Simulation summary

HSE06 hybrid DFT predicts that orthorhombic AlGa2N3 (space group Imm2) has a calculated band gap of 3.61 eV. Experiment gives AlGa2N3 (alloy, P63mc) a band gap of 4.09 eV (film, photoluminescence peak).
HSE06, on the structure from r2SCAN predicts that monoclinic LaBaF5 (space group C2/c) has an electronic permittivity in HSE06 of 2.38.
r2SCAN, with HSE06's ε∞ predicts that monoclinic Mn5O8 (space group C2/m) has a highest vibration at Γ, with the longitudinal shift of 722 cm⁻¹ and a static birefringence of 0.643.
HSE06+D3 gives Cu2InSe3 (space group Cc) a volume of 22.1 Å³/atom.
r2SCAN meta-GGA predicts that hexagonal Sc4TlN3 (space group P63/mmc) has a density of 6.21 g/cm³, an energy above competing phases of -3 meV/atom, a cohesive energy of 5.81 eV/atom and a states at Fermi level of 0.21 per eV per atom.
r2SCAN meta-GGA predicts that orthorhombic LiNaTe (space group Pnma) has a bulk modulus of 26 GPa.
r2SCAN with the gap of HSE06, with independent particles predicts that FeMoO4 (space group P-1) has a film's extinction coefficient k at 365 nm of 0.68 and a film's refractive index n at 365 nm of 1.73.
r2SCAN+rVV10 gives Mg2ZrSn (space group P4/mmm) a bulk modulus of 75 GPa.
r2SCAN meta-GGA predicts that olivine-type magnesium thioaluminate has a calculated least direct gap of 3.53 eV. Experiment gives MgAl2S4 (Pnma) a band gap of 4.14 eV (single crystal, 300 K, optical energy gap).
r2SCAN meta-GGA gives the (10-10) surface of W2GaC (space group P63/mmc) a surface energy of 1.60 J/m2.
r2SCAN+rVV10 predicts that rhombohedral Y4As3 (space group R-3m) has a shear modulus of 38 GPa and a Young's modulus of 96 GPa.
r2SCAN meta-GGA predicts that monoclinic ZrHf3N (space group Cm) has a volume of 18.8 Å³/atom.
r2SCANh predicts that orthorhombic TiBi2O5 (space group Cmc21) has a calculated least direct gap of 3.87 eV, a calculated band gap with spin-orbit coupling of 3.63 eV, a density of 7.31 g/cm³ and an energy above competing phases of 13 meV/atom.
r2SCAN meta-GGA gives a tetragonal dichromium boride(312) slab (spin polarisation off) a surface energy of 3.79 J/m2.
HSE06 hybrid DFT predicts that cubic scandium oxide (space group Ia-3) has a lattice thermal conductivity in its best direction at 300 K by the Boltzmann equation in HSE06 of 14.25 W/(m K) and a rise in the lattice thermal conductivity in HSE06 at 300 K with one isotope of each element of 0.26 %.
r2SCAN+U predicts that Ni3O(OH)4 (space group Pnma) has a formation energy of -1.13 eV/atom.
r2SCAN with independent particles and HSE06's gap, where absorption reaches 1 per μm predicts that monoclinic potassium scandium tungstate (space group C2/m) (remark: by direct transitions alone, 0.16 eV above the indirect gap) has a photon energy at which absorption reaches 1 per μm of 4.95 eV.
rev-vdW-DF2 predicts that Ge2Sb2Se5 (space group P-3m1) has a formation energy of -0.25 eV/atom.
DD-r2SCANH with spin-orbit coupling gives ThNCl (space group P4/nmm) an excess of the least direct gap over the band gap by DD-r2SCANH of 0.31 eV.
r2SCAN meta-GGA gives monoclinic ReSc3O (space group C2/m) a ratio of the second-greatest to the greatest of the three principal plasma energies of 0.94, a share of sunlight that a flat surface absorbs of 54 %, a transmittance of daylight through a film 10 nm thick of 27 %, a plasmonic quality −ε1/ε2 at 633 nm of 0.00, a reflectance at 633 nm of 45 % and a contrast of the reflectance between polarisations at 633 nm of 3 points.
r2SCAN meta-GGA gives tetragonal ReBa2NaO6 (space group I4/m) (temperature: 300) a lattice thermal conductivity along c at 300 K by the Boltzmann equation in r2SCAN of 1.20 W/(m K).
AMSET without the carriers' screening of phonons (r2SCAN's bands fitted to HSE06's, with spin-orbit coupling) gives monoclinic ZnCu2SiTeSe3 (space group Cm) a mobility of electrons at 600 K by AMSET of 251 cm²/(V s), a peak power factor with electrons at 600 K by AMSET of 11.4 μW/(cm K²), a Seebeck coefficient with 10¹⁹ electrons per cm³ at 600 K by AMSET of -199 μV/K, a peak figure of merit with electrons at 600 K for an assumed lattice of 0.44, a mobility of electrons at 600 K by AMSET along the second-best axis of 240 cm²/(V s) and a rate at which polar phonons scatter electrons in the pure crystal at 600 K of 34.8 per ps.
r2SCAN+rVV10 predicts that monoclinic Sc2GeTe4 (space group C2/m) has a shear modulus of 25 GPa and a Young's modulus of 63 GPa.
HSE06 hybrid DFT predicts that monoclinic SiTeS (space group P21/c) has a calculated least direct gap of 2.89 eV.
r2SCAN meta-GGA predicts that the (110) surface of Au2S (space group Pn-3m) has an ionization energy of 5.94 eV.
r2SCAN meta-GGA gives AgV3O8 (space group P21/m) a static dielectric constant of 41.6.
DD-RSH-CAM with spin-orbit coupling predicts that cubic ordered GaSb0.125P0.875 (space group F-43m) has a calculated band gap of 1.44 eV.
r2SCAN+rVV10 predicts that rhombohedral Sc4SbS3 (space group R-3m) has a formation energy of -1.86 eV/atom.
the Boltzmann equation for a metal (r2SCAN, scaled by Ziman's formula, with PBEsol's spin-orbit correction) gives orthorhombic AlPtSc (space group Pnma) a phonon-limited resistivity at 77 K by Ziman's formula in r2SCAN, with any correction for spin-orbit coupling of 5.55 μΩ cm.
r2SCAN+rVV10 gives an orthorhombic TlHClF(310) slab (space group Ima2) a surface energy of 0.24 J/m2.
r2SCAN+rVV10 predicts that orthorhombic GaCdBa3 (space group Cmcm) has a formation energy of -0.32 eV/atom.
AMSET (on r2SCAN's bands) predicts that orthorhombic InYN2 (space group Pnma) has a mobility of electrons in the photodiode of 279.1 cm²/(V s) and a mobility of holes in the photodiode of 38.8 cm²/(V s).